Task: estimate the DFT (PBE) result for an isolated sheet of gallium(II) sulfide (ε_biax = +4.5% in plane).
Answer: calculated Eg (direct) 1.571 eV

Task: estimate the DFT (PBEsol) result for Cs2CuInCl6 (No. 164).
Answer: calculated Eg (direct) 1.040 eV

Task: estimate the DFT (PBEsol) result for M-yttrium niobate.
Answer: calculated Eg (direct) 3.743 eV
Experimentally, YNbO4 (C2/c) has a band gap of 4.56 eV (monoclinic fergusonite, powder, 300 K, diffuse reflectance).

Task: estimate the B3LYP result for InTlS2-III.
Answer: calculated Eg (direct) 2.329 eV
In experiments on InTlS2 (monoclinic layered, C2/c), the smallest direct gap is 2.28 eV (300 K, optical measurements).

Q: What does HSE06@PBE give for BaSrZr2O6 (No. 38) (+1% isotropic strain within the (001) plane)?
A: The calculated Eg (direct) is 5.371 eV.

Q: What does HSE06@PBE give for GaBNP (No. 187) (+1% equibiaxial strain in (0001), other strain components zero)?
A: The calculated Eg (direct) is 1.381 eV.

Q: What does HSEsol give for ordered ZnS0.8Se0.2 (No. 119) (-2.4% isotropic strain within the (001) plane)?
A: The calculated Eg (direct) is 2.928 eV.

Q: What does DFT (PBEsol) give for zincblende germanium carbide?
A: The calculated Eg (direct) is 3.412 eV.

Q: What does DFT (LDA) give for Sr4As2O (No. 139) (under uniaxial strain of +3% in the [110] direction, other dimensions fixed)?
A: The calculated Eg (direct) is 1.154 eV.

Task: estimate the HSE06@PBE result for boron nitride (No. 187) (under 0.5 GPa).
Answer: calculated Eg (direct) 5.781 eV
Experimentally, BN (hexagonal (layered), P63/mmc) has a smallest direct gap of 6.42 eV (film, 300 K, photocurrent excitation spectroscopy).

Q: What does HSEsol give for InGaAsP (No. 25)?
A: The calculated Eg (direct) is 1.062 eV.

Task: estimate the DFT (PBE) result for a sheet of HfZr2S6 (+1.5% uniaxial strain in its plane, at right angles to a shortest lattice vector).
Answer: calculated Eg (direct) 1.114 eV

Task: estimate the GFN1-xTB (tight binding) result for ordered Ge0.2Si0.8 (No. 166) (-0.5% isotropic strain within the (0001) plane).
Answer: calculated Eg (direct) 0.950 eV

Q: What does r²SCAN+rVV10 give for W4Se5Te3 (P3m1) (-1% uniaxial strain along [1-100])?
A: The calculated Eg (direct) is 1.091 eV.

Q: What does HSE06@PBE give for Al3GaN4 (Pm-3m) (+0.75% biaxial strain in the (001) plane)?
A: The calculated Eg (direct) is 3.114 eV.
Measurements on Al3GaN4 (alloy, P63mc) find a band gap of 5.2 eV (film, doped, 295 K, photoluminescence).

Task: estimate the GW (G0W0@PBE) result for titania (No. 137) (keeping the HfO2 lattice).
Answer: calculated Eg (direct) 3.211 eV
In experiments on unstrained TiO2 (anatase, I41/amd), the smallest direct gap is 3.5 eV.

Q: What does r²SCAN+D3(BJ) give for In2Ga2Se3Te (No. 156) (-0.8% isotropic strain within the (0001) plane)?
A: The calculated Eg (direct) is 0.813 eV.

Q: What does DFT (PBEsol) give for PbHfO2S (No. 123) (under 6 GPa)?
A: The calculated Eg (direct) is 1.353 eV.

Q: What does hybrid DFT (HSE06) give for a sheet of WMoS4 (+3% uniaxial strain in its plane, at right angles to a shortest lattice vector, other dimensions held)?
A: The calculated Eg (direct) is 2.167 eV.

Q: What does DFT (PBE) give for copper gallium oxide (No. 194) (keeping the CuAlO2 lattice)?
A: The calculated Eg (direct) is 1.979 eV.
As measured, unstrained CuGaO2 (Pna21) has a band gap of 1.47 eV (powder, diffuse reflectance absorption edge).

Q: What does DFT (PBE) give for HfZrO4 (Cmmm) (+2% uniaxial strain along [100])?
A: The calculated Eg (direct) is 3.585 eV.

Task: estimate the DFT (PBEsol) result for cubic perovskite barium tin oxide.
Answer: calculated Eg (direct) 1.311 eV
Measurements on it find a smallest direct gap of 3.57 eV (cubic perovskite, single crystal, 300 K, STEM-EELS).

Q: What does GFN1-xTB (tight binding) give for W2Mo2Se7Te (No. 6) (+2% equibiaxial strain in (001), other strain components zero)?
A: The calculated Eg (direct) is 1.086 eV.

Q: What does PBE0 give for rhombohedral Bi2Se3 (R-3m) (+3% biaxial strain in the (0001) plane, other dimensions held)?
A: The calculated Eg (direct) is 1.086 eV.
Experimentally, unstrained Bi2Se3 (R-3m) has an optical gap of 0.29 eV (295 K, onset of interband absorption in infrared transmittance).

Task: estimate the GW (G0W0@PBE) result for cubic SrF2 (Fm-3m) (+1.6% biaxial strain in the (110) plane).
Answer: calculated Eg (direct) 10.18 eV

Task: estimate the DFT (PBEsol) result for Pb6OTe5 (No. 12) (+2.4% equibiaxial strain in (001), other strain components zero).
Answer: calculated Eg (direct) 0.571 eV

Q: What does HSE06@PBE give for an isolated sheet of Ga3TeS2 (+0.75% in-plane uniaxial strain perpendicular to the shortest lattice vector)?
A: The calculated Eg (direct) is 2.325 eV.

Q: What does PBE0 give for ordered Mg0.5Zn0.5Te (No. 115)?
A: The calculated Eg (direct) is 3.161 eV.

Task: estimate the hybrid DFT (HSE06) result for Ge3C5 (No. 215).
Answer: calculated Eg (direct) 2.475 eV

Q: What does PBE+D3 give for Cd2ZnSTe2 (No. 44)?
A: The calculated Eg (direct) is 0.544 eV.

Q: What does DFT (LDA) give for ordered WS1.25Se0.75 (No. 8)?
A: The calculated Eg (direct) is 1.435 eV.

Q: What does hybrid DFT (HSE06) give for tetragonal BaTiO3 (P4mm) (-1.2% biaxial strain in the (110) plane)?
A: The calculated Eg (direct) is 3.722 eV.
As measured, unstrained BaTiO3 (P4mm) has a smallest direct gap of 3.05 eV (298 K, optical absorption).